Calculated properties

* Ag<sub>2</sub>CdSiS<sub>3</sub>Te (Cm, monoclinic), under biaxial strain of +2.4% in the (001) plane: r²SCAN mean atomic volume 24.5 Å³/atom
* Li<sub>2</sub>TlGaSe<sub>4</sub> (Fmm2, orthorhombic): GGA-PBEsol mean atomic volume 24.6 Å³/atom
* U<sub>3</sub>Si (I4/mcm, tetragonal): r2SCAN+rVV10 mean atomic volume 18.7 Å³/atom; vs measured: volume = 19.77 Å³/atom (diffraction)
* Hf2MoMn3 (R-3m): GGA-PBEsol mean atomic volume 14.7 Å³/atom